CaNbSbO6 in #8 by r²SCAN+D3(BJ)-ATM -> average ε_∞ 3.763, direction-averaged n(0) 1.940
RbCsMgBr2Cl2 in I4mm by PBEsol -> average ε_∞ 2.922, direction-averaged n(0) 1.709, refractive index difference n_e − n_o -0.003
ordered Sc0.625In0.375N in #47 by PBEsol (remark: doubtful) -> average ε_∞ 10.24, isotropic average of the lattice thermal conductivity tensor at 300 K 12.14 W/(m K), average lattice thermal conductivity of the isotopically pure crystal at 300 K 12.14 W/(m K), direction-averaged n(0) 3.200
SrGeSO6 in P312 by LDA -> average ε_∞ 3.371, direction-averaged n(0) 1.836, refractive index difference n_e − n_o -0.119
Sr2Sn4Te5S in C2/m by SOGGA (remark: doubtful: the cells may differ in a second way, such as a distortion that only some of them made, so their differences needn't come from the stated change) -> average ε_∞ 23.39
ordered ZnTe0.25S0.75 in #186 by PBEsol -> average ε_∞ 6.811, isotropic average of the lattice thermal conductivity tensor at 300 K 14.25 W/(m K), lattice thermal conductivity κ_⊥ (normal to c) at 300 K 13.43 W/(m K), c-axis phonon thermal conductivity κ_ph at T = 300 K 15.89 W/(m K), average lattice thermal conductivity of the isotopically pure crystal at 300 K 15.32 W/(m K), direction-averaged n(0) 2.610
ordered Fr2Se0.5S2.5 in #8 by PBEsol (remark: doubtful) -> average ε_∞ 4.542, direction-averaged n(0) 2.131
Li2MgGeSe4 in #82 by GAM -> average ε_∞ 5.017, direction-averaged n(0) 2.240, refractive index difference n_e − n_o 0.083
Ba2Ca4P2SbAs in I4mm by r2SCAN -> average ε_∞ 5.927, direction-averaged n(0) 2.435, refractive index difference n_e − n_o -0.066
ordered Rb0.5K0.5NaS in #99 by r2SCAN -> average ε_∞ 3.274, direction-averaged n(0) 1.809, refractive index difference n_e − n_o 0.007
Ba2HfS4 in #139, -2.25% equibiaxial strain in (001), other strain components zero by HLE16 (remark: doubtful) -> average ε_∞ 5.927, direction-averaged n(0) 2.434
ordered Zn0.75Cd0.25S0.5Se0.5 in #8 by PBEsol (remark: doubtful) -> average ε_∞ 6.708, direction-averaged n(0) 2.590
Li2PbGeS4 in #121, -1.2% strain applied along the [001] axis by HLE16 -> average ε_∞ 5.604, direction-averaged n(0) 2.367, refractive index difference n_e − n_o 0.028
ordered Rb0.5Cs0.5Au2P in #119 by PBEsol (remark: doubtful) -> average ε_∞ 10.45, direction-averaged n(0) 3.233
RbSrCaO6I in #146 by r2SCAN -> average ε_∞ 3.021, direction-averaged n(0) 1.738
Mg2Cd3Se2Te3 in Imm2, at 8 GPa by r2SCAN -> average ε_∞ 6.024, direction-averaged n(0) 2.454
Ba2C3 in Pnnm by r2SCAN (remark: doubtful) -> average ε_∞ 6.663, direction-averaged n(0) 2.581
CaIn2O4 in Fd-3m by SOGGA -> average ε_∞ 4.048, direction-averaged n(0) 2.012, refractive index difference n_e − n_o 0.000
ordered AgCl0.75Br0.25 in #121, +1.5% strain applied along the [001] axis by r2SCAN -> average ε_∞ 3.638, direction-averaged n(0) 1.907
NaScBi2O6 in #146 by PBEsol (remark: doubtful) -> average ε_∞ 6.864, direction-averaged n(0) 2.620
ordered KAuI1.5Cl0.5 in #8 by PBEsol -> average ε_∞ 2.768, direction-averaged n(0) 1.664
CaCdC2N4 in #166, SL with (m, n) = (1, 1) by PBEsol -> average ε_∞ 3.944, c-axis phonon thermal conductivity κ_ph at T = 300 K 4.642 W/(m K), direction-averaged n(0) 1.986, refractive index difference n_e − n_o 0.598
ordered CdS0.75Se0.25 in #8 by r²SCAN+D3(BJ) -> average ε_∞ 5.646, direction-averaged n(0) 2.376 [experimental value: CdS0.75Se0.25 (alloy, P63mc): refractive index 2.32 (film, transmission)]
Tl2TeS4 in #87 by EV93 -> average ε_∞ 8.565, direction-averaged n(0) 2.927
CaCdOTe in #186 by r2SCAN (remark: doubtful) -> average ε_∞ 5.952, direction-averaged n(0) 2.440
Ca2SiS4 in Ama2 by PBEsol -> average ε_∞ 5.346, direction-averaged n(0) 2.312
NaRhTe2 in #166 by PBEsol (remark: doubtful) -> average ε_∞ 20.70, direction-averaged n(0) 4.550
AuAlSe2 in C2/c by r2SCAN -> average ε_∞ 8.420, direction-averaged n(0) 2.902
Rb2BiSbO4 in C2 by PBEsol+D3(BJ) -> average ε_∞ 3.847, direction-averaged n(0) 1.961
CsRb2TlCl4 in P2/m by AK13 -> average ε_∞ 2.296, direction-averaged n(0) 1.515
Zn4InGaO7 in #194, under biaxial strain of -2.4% in the (0001) plane by r²SCAN+D3(BJ) -> average ε_∞ 4.117, direction-averaged n(0) 2.029
SrHOI in P63mc by LDA -> average ε_∞ 3.554, direction-averaged n(0) 1.885, refractive index difference n_e − n_o -0.012